Calculated properties

SevenNet-l3i5 (machine-learned potential) gives CoIr7 (No. 225) a cell volume per atom of 14.2 Å³ per atom.

PBEsol gives V3Ti3CN5 (No. 156) a cell volume per atom of 9.0 Å³ per atom.

vdW-DF-cx predicts that Ga3As2Se (No. 164) has a cell volume per atom of 19.9 Å³ per atom.

SevenNet-0 (machine-learned potential) gives Ga7N6Sb (R3m) a cell volume per atom of 14.0 Å³ per atom.

Experiment gives Cs2PtCl6 (Fm-3m) a volume of 29.35 Å³/atom (diffraction). PET-MAD-S 1.6 (machine-learned potential) gives vacancy-ordered double perovskite Cs2PtCl6 (Fm-3m) a cell volume per atom of 30.7 Å³ per atom.

r2SCAN gives HgCu3Te4 (No. 215) a cell volume per atom of 24.5 Å³ per atom.

PET-OMAD-S (machine-learned potential) predicts that Mo2VZrN4 (No. 10) (P2/m ordering, 44% unlike pairs) has a cell volume per atom of 10.0 Å³ per atom.

r2SCAN gives Al3N2As (I-4m2) (+1.5% biaxial strain in the (001) plane) a cell volume per atom of 13.8 Å³ per atom.

PBEsol predicts that Ni4PtHf (No. 216) has a cell volume per atom of 12.4 Å³ per atom.

r2SCAN gives ZrMgTe2 (No. 194) (P = 2 GPa) a cell volume per atom of 24.6 Å³ per atom.

PET-OMAD-S+D3(BJ) (machine-learned potential) gives C6H10Cl4N4Pd (No. 2) (P = 1.5 GPa) a cell volume per atom of 10.7 Å³ per atom.

AM05 gives MoSr2O5 (No. 107) a cell volume per atom of 16.2 Å³ per atom.